First-principles data

At the PBEsol level, Fe2CoMn in #123 shows a V/N of 10.8 Å³/atom.
According to PBE, rock-salt InN has a V/N of 13.4 Å³/atom. Measurements on InN (P63mc) find a volume of 15.39 Å³/atom (diffraction).